Computed values

When triclinic Hf4ZrTiS2Se10 (P1, No. 1) is calculated with r²SCAN+D3(BJ), the hole mass (harmonic mean over directions) is 0.264 m_e and the energy of mixing from Hf2TiSSe5 and Hf2ZrSSe5 in the Cm structure is 1.889 meV/atom.
We ran DFT (PBEsol) on Nb5Fe (Cmmm) and found that its net magnetic moment is 0.04 μB/atom.
We ran hybrid DFT (HSE06) on the (110) surface of FrCdI3 (C2/m) (17.4 Å film) and found that its surface energy is 0.06 J/m2.
When Au2Ag7Ga2 (C2/m) is calculated with HSEsol, the calculated band gap is 0.00 eV.
We ran r²SCAN+rVV10 on a neutral Rh vacancy (4-fold site) in MnRh6SiAs3 (P-6m2) (33-atom cell) and found that its density of states within about 0.4 eV of the Fermi level is 0.444 states/eV per atom, its spin polarisation near the Fermi level is -5.58 %, its net spin moment of the cell is 13.62 μB and its largest spin moment on one atom is 4.495 μB.
Experiment gives Li2Ti6O13 (C2/m) a = 15.35, b = 3.753, c = 9.146 Å (295 K, neutron powder diffraction, on the paper's own axes). When monoclinic lithium hexatitanate (Li2Ti6O13) (C2/m, No. 12) is calculated with DFT (r2SCAN), the lattice constant a is 15.38 Å, the lattice constant b is 3.744 Å and the lattice constant c is 9.163 Å.
When hexagonal TiCrAlC (P-6m2, No. 187) is calculated with DFT (r2SCAN), the lattice constant a is 2.931 Å and the lattice constant c is 13.18 Å.
We ran DFT (r2SCAN) on a Cu-for-W substitution in hexagonal WRh3 (P63/mmc, No. 194) (1 in 6) and found that its density of states within about 0.4 eV of the Fermi level is 0.795 states/eV per atom.
When an Ag-for-In substitution in rhombohedral LaPtPdIn (R3m, No. 160) (1 in 8) is calculated with r²SCAN+SOC, the density of states within about 0.4 eV of the Fermi level is 0.456 states/eV per atom.
When monoclinic FeCo4PdPt5Cu (Pm, No. 6) is calculated with MACE-MPA-0 (machine-learned potential), the volume is 13.7 Å³/atom.
We ran DFT (r2SCAN) on triclinic BaSiTe3 (100) (P-1, No. 2) (5.6 Å film) and found that its electron affinity is 3.53 eV.
When monoclinic Si10C9Br (Cm, No. 8) (close pair) is calculated with mBEEF (remark: doubtful: the cells may differ in a second way, such as a distortion that only some of them made, so their differences needn't come from the stated change), the calculated widest gap near the Fermi level is 0.207 eV and the calculated gap between filled and empty levels is 0.000 eV.
When Zn4Se3Te (Pmm2) is calculated with GW (G0W0@r²SCAN), the calculated widest gap near the Fermi level is 2.245 eV and the calculated gap between filled and empty levels is 2.245 eV.
When Cd substituting for Zn (next to 3 In and 6 La) in LaZnIn (P31m) (1 in 9) is calculated with hybrid DFT (HSE06), the substitution energy is 0.11 eV.
We ran DFT-LDA on tetragonal SrAg2Bi2 (100) (P4/nmm, No. 129) (9.5 Å film) (remark: doubtful: it includes the strain energy of another functional's geometry) and found that its surface energy is 0.75 J/m2.
When a neutral missing Sb atom (next to 2 Al and 4 Ga) in orthorhombic GaAlAsSb (Pmm2, No. 25) (24-atom cell, from the pure elements) is calculated with mBEEF (remark: doubtful: it includes the strain energy of another functional's geometry), the formation energy is 1.38 eV.
When orthorhombic Zr2MoSi6 (001) (C222, No. 21) (13.4 Å film) is calculated with hybrid DFT (HSE06), the work function is 3.35 eV.
We ran PET-OMat-S (machine-learned potential) on the (10-10) surface of Ru5Ni (R32) (5.3 Å film) and found that its surface energy is 3.00 J/m2.
We ran r²SCAN+D3(BJ)-ATM+SOC on hexagonal Zr2TiN (11-20) (P63/mmc, No. 194) (6.3 Å film) (remark: doubtful: it includes the strain energy of another functional's geometry) and found that its surface energy is 2.25 J/m2.
We ran DFT (r2SCAN) on cubic CmPd3 (Pm-3m, No. 221) (remark: not the ground state; doubtful: it includes the strain energy of another functional's geometry) and found that its formation energy is -0.84 eV/atom.
We ran hybrid DFT (HSE06) on a neutral Ge vacancy in LaAlGeO5 (C2/c) (48-atom cell) and found that its calculated widest gap near the Fermi level is 5.605 eV and its calculated gap between filled and empty levels is 5.605 eV.
When monoclinic WGeAs (010) (C2/m, No. 12) (9.8 Å film) is calculated with DFT (PBEsol), the surface energy is 1.91 J/m2.
We ran MS1 on a neutral missing Pd atom (11-fold site) in hexagonal BaPd6Si4 (P-6m2, No. 187) (33-atom cell) and found that its density of states within about 0.4 eV of the Fermi level is 0.399 states/eV per atom.
We ran r²SCAN+SOC on tetragonal TiRh2Sn (100) (I4/mmm, No. 139) (6.1 Å film) and found that its work function is 4.31 eV.